Au2AgZn (P4/mmm), pressurized to 6 GPa
functional: AM05
minimum optical phonon frequency ω_min at the Γ point (imaginary modes negative): 74.64 1/cm

AuPd (I41/amd), on the lattice of PtPd
functional: DFT (LDA)
DOS near EF (about ±0.2 eV): 0.753 states/eV per atom

TaTe2H (R3m)
functional: HSE06+D3
computed direct band gap: 2.295 eV

Rb2SrOsO6 (Fm-3m)
functional: SevenNet-l3i5+D3(BJ) (machine-learned potential)
volume per atom: 16.5 Å3/atom

CdTl2SiSe4 (I-42m)
functional: DFT-PBEsol
remark: doubtful
low-frequency dielectric constant: 25.2

Sc2Te3 (R-3)
functional: PET-OMAD-S (machine-learned potential)
volume per atom: 28.9 Å3/atom
measured: Sc2Te3 (Fddd): volume 29.41 Å³/atom (298 K, diffraction)

SrCuSeF (P4/nmm), -2% uniaxial strain along [110]
functional: DFT-PBEsol
computed direct band gap: 1.313 eV
measured: SrCuSeF (P4/nmm): band gap 2.8 eV (film, UV-vis-NIR optical transmission)

HfTi2Au (P4/mmm)
functional: DFT-HSE06
bulk modulus K: 130 GPa

NaAlI4 (I-4)
functional: DFT-HSE06
computed electronic band gap: 4.80 eV

CaNbSbO6 (Cm)
functional: HSE06+BSE
exciton binding energy (lowest direct state): 1.137 eV
excitation energy of the lowest-lying bright excitonic state: 3.469 eV
BSE refractive index at 589 nm: 2.024

ordered Hf0.5Zr0.5N (P63/mmc)
functional: PET-MAD-S 1.6 (machine-learned potential)
volume per atom: 11.9 Å3/atom

NiAg2Sn2 (P-6m2)
functional: RPA@r2SCAN
E_form: -0.06 eV per atom

CsCu4S3 (P4/mmm)
functional: DFT-r2SCAN
remark: doubtful
300 K lattice-scattering resistivity in the basal plane: 71.03 μΩ-cm
e-ph resistivity at 300 K (I ∥ c): 1138 μΩ-cm
λe-ph: 0.342
electronic mean free path at T = 300 K: 2.957 nm

SrRuRhP2 (I-4m2)
functional: DFT-r2SCAN
unit-cell parameter a: 3.963 Å
lattice constant c: 11.82 Å
density: 6.323 g/cm3
average nearest-neighbor distance ⟨dNN⟩: 2.520 Å

LaYCN2O2 (P3m1), pressurized to 10 GPa
functional: evGW0@PBEsol
computed direct band gap: 5.636 eV

Co3V2O8 (P-1)
functional: DFT-r2SCAN
highest spin magnetic moment among all atomic sites: 2.571 μ_B

In7As5Sb2 (I-4m2)
functional: DFT-PBEsol
bulk modulus K: 51 GPa

ScBi2SbS6 (P1)
functional: DFT-r2SCAN
volume per atom: 26.5 Å3/atom

PbTi2O5 (C2)
functional: DFT-HSE06
density: 6.448 g/cm3
average nearest-neighbor distance ⟨dNN⟩: 1.904 Å
unit-cell parameter a: 16.98 Å
length of lattice vector b: 3.831 Å
lattice constant c: 9.302 Å
conventional-cell β: 102.2 °

K2SnHfTe3Se (Pm)
functional: mBEEF
hole effective mass mh* harmonically averaged over directions: 0.277 m_e
enthalpy of mixing ΔH_mix from the P2/m end members K2SnHfSe4 and K2SnHfTe4: 10.31 meV per atom

ordered In0.25Ga0.75P0.5Sb0.5 (P-4m2)
functional: DFT-r2SCAN
volume per atom: 25.8 Å3/atom

Na2Li2SnO4 (C2/m), under uniaxial strain of +3% in the [100] direction, other dimensions fixed
functional: DFT-PBEsol
low-frequency dielectric constant: 8.1

W2IrRu (Cmmm)
functional: DFT-HSE06
remark: doubtful
mean Fermi velocity ⟨vF⟩: 6.624 10⁵ m/s

Ca2CdO3 (Immm)
functional: vdW-DF3-opt2
hole effective mass mh* harmonically averaged over directions: 1.522 m_e